PET-OMat-S (machine-learned potential) run on SnNb2GaSb2 (space group P-4m2) finished: volume = 21 Å^3/atom
r²SCAN run on Cd3HgSn4Se4 (space group P3m1) (remark: doubtful: this method may have relaxed the cell to another structure than the given one) finished: volume = 29 Å^3/atom
MACE-MPA-0 (machine-learned potential) run on BaBO3 (space group P1), at a pressure of 4.5 GPa finished: volume = 15 Å^3/atom
vdW-DF-cx run on LaPtNiSn (space group R3m) finished: volume = 21 Å^3/atom
AM05 run on MgLiN (space group P42/mmc) finished: volume = 12 Å^3/atom
HSE run on RuTiAl (space group I4mm) finished: volume = 15 Å^3/atom
HSE run on NbMo2 (space group Fd-3m) finished: volume = 17 Å^3/atom
GGA-PBEsol run on TaVSi2 (space group P2/m) finished: volume = 14 Å^3/atom
DFT-LDA run on HfGeO4 (space group I41/a) finished: volume = 10 Å^3/atom [experiment: volume = 10.34 Å³/atom (diffraction)]
DFT-LDA run on Ca4NAsTe (space group Cmcm) finished: volume = 23 Å^3/atom
PET-OMat-S (machine-learned potential) run on La2Ir2Au (space group Immm) finished: volume = 23 Å^3/atom
GGA-PBEsol run on KZnP (space group P4/nmm) finished: volume = 22 Å^3/atom [experiment: KZnP (P63/mmc): volume = 24.48 Å³/atom (diffraction)]